RbNbO(SO4)2 (Pnma): calculated and measured properties

Volume: calculated: r²SCAN 15.15 Å³/atom | expt.: 14.99 Å³/atom (diffraction); 14.74 Å³/atom (diffraction)